## Hg2Pb2SnSe5 (space group I4/mmm, tetragonal), under 4 GPa pressure
LDA results
calculated band gap: 0.00 eV

## elpasolite cesium sodium scandium chloride, -2% equibiaxial strain in (001)
DD-r2SCANH results
calculated band gap: 7.60 eV

## Sc2InB2N5 (space group P-1, triclinic)
PBEsol results
calculated band gap: 1.25 eV

## SrPdSn2 (space group Cmcm, orthorhombic)
PBEsol results
calculated band gap: 0.00 eV

## AgCu4CoSn2 (space group Pmm2, orthorhombic)
r2SCAN results
calculated band gap: 0.00 eV

## TiNbS4 (space group C2/m)
HSE06 results
calculated band gap: 0.00 eV

## NbW2AlC2 (space group P63/mmc, hexagonal)
HSE06 results
calculated band gap: 0.00 eV

## Zn3PbHg2S6 (space group P1, triclinic)
PBEsol0 results
calculated band gap: 2.30 eV

## GeH3BCl5PSn (space group P21/m, monoclinic), under 1 GPa pressure
r2SCAN+D3(BJ) results
calculated band gap: 2.31 eV

## BaSrCdLaTe4 (space group P2/m)
SG4 results
calculated band gap: 0.00 eV

## Be4FeGe (space group F-43m)
r2SCAN results
calculated band gap: 0.00 eV

## Nb3HfSi2Sn2 (space group P-6m2)
OFR2 results
calculated band gap: 0.00 eV

## Hf3TiSe7Te (space group P3m1, trigonal)
PBEsol+DMFT results
calculated band gap: 0.00 eV

## AlIn3Se4 (space group P1, triclinic)
r2SCAN0 results
calculated band gap: 2.49 eV

## NbAs (niobium arsenide) (space group I41md, tetragonal), [001], [110] shear strain component = +3.38%
WC results
calculated band gap: 0.00 eV
experiment: unstrained NbAs (I41md): band gap 0 eV (metallic, no gap)

## NaCuI6 (space group P-1, triclinic)
PBEsol+U results
remark: doubtful: it relaxed to a cell whose proportions differ from the given one's by over 8%
calculated band gap: 0.18 eV

## ScZr2Au3Al3 (space group Amm2, orthorhombic), at the lattice parameters of ScZr2Cu3Al3
r2SCAN results
calculated band gap: 0.00 eV

## Na2BaSrB2O6 (space group Cm, monoclinic)
HSE06 results
calculated band gap: 5.38 eV

## Mg2Cd2ZnS5 (space group P1, triclinic)
mBEEF results
calculated band gap: 2.87 eV

## BI3 (boron triiodide) (space group P63/m, hexagonal), under 6 GPa pressure
TASK results
calculated band gap: 2.81 eV

## MgCdCu3Ga (space group P63mc)
HSE12 results
calculated band gap: 0.00 eV

## InSe (indium monoselenide) (space group C2/m, monoclinic), uniaxial strain ∥ [100]: -1%
r2SCAN+D3(BJ) results
remark: doubtful: it relaxed to a cell whose proportions differ from the given one's by over 8%
calculated band gap: 1.37 eV
experiment: unstrained InSe (phase not stated): band gap 1.3 eV (298 K, direct, bulk)

## La2PbI2 (space group R-3m, rhombohedral), +0.5% equibiaxial strain in (001)
GW (G0W0 from r2SCAN) results
calculated band gap: 0.64 eV

## MgZn5S6 (space group C222, orthorhombic), uniaxial strain ∥ [001]: -3%
M05 results
calculated band gap: 4.40 eV

## Ta6PdPt (space group Pm-3, cubic)
HSE03 results
calculated band gap: 0.00 eV

## ZnTiN2 (zinc titanium nitride) (space group P3m1, trigonal)
PBEsol results
calculated band gap: 1.03 eV

## C4H2N2Se4 (space group P21/c), at 4.5 GPa
HSE12s results
calculated band gap: 0.00 eV

## MgPtNiIn (space group F-43m, cubic), uniaxial strain ∥ [111]: +2%
optB88-vdW results
calculated band gap: 0.00 eV

## Sr2Bi2O2Se3 (space group C2/m, monoclinic), under 4 GPa pressure
HSE06 results
calculated band gap: 1.54 eV

## Tl4SSe (space group C2/m, monoclinic), -2.4% equibiaxial strain in (010)
HSE03 results
calculated band gap: 0.00 eV

## WAs2 (tungsten diarsenide) (space group C2/m, monoclinic)
PBEsol results
calculated band gap: 0.00 eV

## Ba2GdSbO6 (space group P4/mmm), P4/mmm order with 67% unlike pairs
DD-r2SCANH results
calculated band gap: 3.85 eV
experiment: Ba2GdSbO6 (Fm-3m): band gap 4.46 eV (UV-Vis reflectance)